compound	symmetry	system	theory	remark	result	experiment
InGaSSe	-	2D sheet	r2SCAN	-	calculated energy gap 1.79 eV	-
trigonal TaMoS$_3$Se	P3m1, trigonal	-	r²SCAN+rVV10	-	mean atomic volume 19.5 A^3/atom	-
ZrTiO4	Cm	+1% biaxial strain in the (001) plane	LDA	-	reciprocal of the direction-averaged inverse hole effective mass 1.551 m_e	-
BaPdF4	I4/mcm	-2.25% biaxial strain in the (110) plane	PET-OMat-S (machine-learned potential)	-	mean atomic volume 17.7 A^3/atom	-
rhombohedral TiFeO$_3$	R3c, rhombohedral	-	PBEsol	-	magnetic moment per atom 0.80 μB/atom	-
rhombohedral Sc$_2$InB$_2$N$_5$	R-3m, rhombohedral	-	PET-OMat-S (machine-learned potential)	-	softest optical mode frequency at q = 0 (negative if unstable) -802.8 cm-1	-
orthorhombic ordered Ge$_{0.25}$Si$_{0.75}$O$_2$	Immm, orthorhombic	+1.5% biaxial strain parallel to (001), zero out-of-plane strain	HSE06@PBE	-	calculated lowest direct bandgap 5.457 eV	-
MnS	P63/mmc	-	PBE	not the ground state	mean atomic volume 16.3 A^3/atom	MnS (F-43m): volume = 21.95 Å³/atom (diffraction)
RuCuAl4	Cmmm	-0.5% biaxial strain in the (100) plane	PBEsol	-	density of states within about 0.2 eV of the Fermi energy 0.323 states/eV per atom; strain-induced change in total energy 0.568 meV per atom; mean in-plane stress σ$_∥$ (positive = tensile) -1.296 GPa	-
trigonal ordered ZnS$_{0.5}$Se$_{0.5}$	P3m1, trigonal	uniaxially strained by -2.25% along [0001], zero transverse strain	PET-OMat-S (machine-learned potential)	-	strain-induced change in total energy 4.429 meV per atom; applied uniaxial stress (σ > 0 for tension) -2.886 GPa	-
B-Nb2O5	C2/c	-	PBEsol	-	calculated energy gap 2.58 eV	Nb2O5 (phase not stated): band gap = 3.4 eV (approximate)
Sc2GaAl2N5	C2/m	-	PET-MAD-S 1.6+D3(BJ) (machine-learned potential)	without LO-TO splitting	top zone-centre optical mode 760 cm-1	-
monoclinic ordered Ta$_{1.5}$Nb$_{0.5}$O$_5$	Pm, monoclinic	(001) plane strained biaxially by +1.6%	LDA	-	m$_e$* 0.58 m_e	-
trigonal TaTi$_3$Te$_8$	P-3m1, trigonal	-	LDA	-	mean atomic volume 24.7 A^3/atom	-
Mg2HfTiO6	I4/m	-	PBEsol	-	mean atomic volume 11.2 A^3/atom	-
tetragonal Lu$_2$MnAlO$_6$	P4/mmm, tetragonal	-	LDA	-	volumetric mass density 9.173 g/cm3; nearest-neighbor distance averaged over all atoms 1.957 Å; a-axis length 3.620 Å; length of lattice vector c 7.292 Å; mean distance between the lutetium site and the 12 closest atoms 2.566 Å	-